Simulation summary

tantalum ruthenium nitride (TaRuN2) (No. 174) by PET-MAD-S 1.6 (machine-learned potential) -> mean atomic volume 11.0 Å3/atom
alpha-SnTe by PET-OMAD-S (machine-learned potential) -> mean atomic volume 31.0 Å3/atom [observed: SnTe (Fm-3m): volume 31.11 Å³/atom (diffraction)]
AgSbF4 (No. 65) by PBEsol -> mean atomic volume 17.2 Å3/atom
gallium indium nitride (Ga5InN6) (No. 146) by GFN1-xTB (tight binding) -> mean atomic volume 13.6 Å3/atom
SnSi7C8 (Pm) by PBEsol -> mean atomic volume 11.0 Å3/atom
tetragonal HfO2 by PBE -> mean atomic volume 11.3 Å3/atom [observed: HfO2 (P21/c): volume 11.53 Å³/atom (diffraction)]
GaInO3 (R32) by PBEsol -> mean atomic volume 11.2 Å3/atom [observed: GaInO3 (P63/mmc): volume 11.42 Å³/atom (diffraction)]
Ba2ZrTiO6 (P4/mmm) by PBE -> mean atomic volume 14.1 Å3/atom